First-principles data

| Formula | Symmetry | System | Method | Calculated band gap [eV] | measured |
|---|---|---|---|---|---|
| TaHfCa₂N₄ | P2/m | - | HSE06 | 0.00 | - |
| orthorhombic BeSiN2 | Pna21 | at 5 GPa | r2SCAN+D3(BJ)-ATM | 5.78 | - |
| Bi₂Se₃ | P2₁/m | -1.5% biaxial strain in the (100) plane | HSE06 | 1.56 | unstrained Bi2Se3 (tetradymite, R-3m): band gap = 0.27 eV (298 K) |
| ZnCdSSe | Cm | at 1.5 GPa | HSE06 | 2.19 | Cd0.5Zn0.5S0.5Se0.5 (wurtzite, P63mc): band gap = 2.45 eV (film, 300 K, optical transmission) |